- A15 Cr₃Rh (space group Pm-3n), point defect Ni_Cr, 1 out of 24: PBEsol a 4.571 Å, average nearest-neighbor distance at the 14-coordinate dopant site 2.639 Å, atomic volume change ΔΩ/Ω_0 -0.162 %
- TiNi₃Si₈ (space group C2/m): r2SCAN a 6.445 Å, lattice constant b 3.727 Å, c lattice constant 13.97 Å
- YPt5As (space group P4/mmm), P substituting for As, 1 in 4: r2SCAN a 4.063 Å, c lattice constant 7.147 Å, average nearest-neighbor distance at the 8-coordinate dopant site 2.473 Å, atomic volume change ΔΩ/Ω_0 -0.971 %
- alpha-FeSi₂: PBEsol a 2.676 Å, c lattice constant 5.107 Å [experiment: a = 2.679, c = 5.12 Å (tetragonal FeSi2 type)]
- WTi₂VC₄ (space group C2/m): r2SCAN a 10.10 Å, lattice constant b 3.027 Å, c lattice constant 5.234 Å, crystal density 7.976 g/cm^3, mean distance to the closest neighbouring atom 2.123 Å, conventional-cell β 99.98 °
- Zn₃AsBr₂I (space group Pm), point defect Se_I, 1 out of 4: r2SCAN a 6.730 Å, lattice constant b 4.002 Å, c lattice constant 7.317 Å, average nearest-neighbor distance at the 3-coordinate dopant site 2.382 Å, atomic volume change ΔΩ/Ω_0 -3.648 %
- HfPt₂S₃Se₃, point defect N_S (site 2 of 3) in a sheet, 1 out of 9: r2SCAN a 3.627 Å, lattice constant b 18.19 Å, thickness d from the bottommost to the topmost atom 3.294 Å, average nearest-neighbor distance at the 3-coordinate dopant site 2.103 Å, relative change in area per atom -1.360 %
- Mg₅Rh₄Bi (space group P4/mmm), point defect Pt_Rh (14-fold site), 1 out of 16: r2SCAN a 3.190 Å, c lattice constant 16.61 Å, average nearest-neighbor distance at the 14-coordinate dopant site 2.895 Å, atomic volume change ΔΩ/Ω_0 0.139 %
- IrIn (space group C2/m): r2SCAN a 13.11 Å, lattice constant b 4.452 Å, c lattice constant 7.459 Å, crystal density 14.00 g/cm^3, mean distance to the closest neighbouring atom 2.707 Å, conventional-cell β 123.2 °
- LaAg8Zn4 (space group I4/mmm), Mg substituting for Ag (12-fold site), 6.25% Mg: r2SCAN a 9.439 Å, c lattice constant 5.197 Å, average nearest-neighbor distance at the 12-coordinate dopant site 2.931 Å, atomic volume change ΔΩ/Ω_0 0.379 %
- SiO2 (space group P1): PBEsol a 4.953 Å, lattice constant b 7.135 Å, c lattice constant 7.139 Å
- hexagonal YGaO₃ (space group P6₃cm), point defect As_Ga, 1 out of 6: HSE06 a 6.217 Å, c lattice constant 11.44 Å, average nearest-neighbor distance at the 5-coordinate dopant site 2.080 Å, atomic volume change ΔΩ/Ω_0 3.920 %
- CaGaAlS4 (space group C2/c), Sn substituting for Ga, 1 in 6: r2SCAN a 7.535 Å, lattice constant b 11.35 Å, c lattice constant 7.573 Å, average nearest-neighbor distance at the 4-coordinate dopant site 2.569 Å, atomic volume change ΔΩ/Ω_0 1.548 %
- Sc₂AuAl₃ (space group R-3m): r2SCAN a 5.368 Å, c lattice constant 12.89 Å
- Cd₅ZnO₆ (space group C2/m): r2SCAN a 5.679 Å, lattice constant b 9.860 Å, c lattice constant 5.672 Å, conventional-cell β 109.4 °
- Se (space group C2/c): rev-vdW-DF2 a 5.553 Å, lattice constant b 8.210 Å, c lattice constant 5.130 Å, crystal density 4.699 g/cm^3, mean distance to the closest neighbouring atom 2.324 Å, Se–neighbour distance averaged over the 2 closest atoms 2.418 Å [experiment: Se (phase not stated): density 4.8 g/cm³ (given as specific gravity)]
- K3FeO2 (space group P41212): PBEsol a 6.045 Å, c lattice constant 14.30 Å [experiment: a = 6.042, c = 14.027 Å (X-ray powder diffraction)]
- Pd₅Zn (space group P4/mmm): r2SCAN a 2.799 Å, c lattice constant 11.22 Å, crystal density 11.28 g/cm^3, mean distance to the closest neighbouring atom 2.687 Å, Zn–neighbour distance averaged over the 12 closest atoms 2.670 Å
- A15 V₃Ir, point defect Sn_Ir, 1 out of 8: r2SCAN a 4.778 Å, average nearest-neighbor distance at the 12-coordinate dopant site 2.735 Å, atomic volume change ΔΩ/Ω_0 1.386 %
- HfPdSi₂ (space group Pmc2₁): r2SCAN a 3.069 Å, lattice constant b 6.957 Å, c lattice constant 6.062 Å, crystal density 8.751 g/cm^3, mean distance to the closest neighbouring atom 2.565 Å, shortest interatomic distance 2.502 Å
- Pb₂Cd₂S₃Te (space group Pm), point defect Sb_Pb (4-fold site), 1 out of 8: r2SCAN a 7.230 Å, lattice constant b 4.276 Å, c lattice constant 7.777 Å, average nearest-neighbor distance at the 4-coordinate dopant site 2.728 Å, atomic volume change ΔΩ/Ω_0 -1.072 %
- CaCu₂P₂ (space group I4/mmm): r2SCAN a 4.001 Å, c lattice constant 9.705 Å
- PuNiGa (space group P31m): PBEsol (remark: not the ground state) a 6.605 Å, c lattice constant 3.990 Å
- Sn₂Pt₂SSe₇ (space group Cm): r²SCAN+rVV10 a 12.96 Å, lattice constant b 7.520 Å, c lattice constant 5.787 Å, crystal density 7.141 g/cm^3, mean distance to the closest neighbouring atom 2.517 Å, conventional-cell β 90.89 °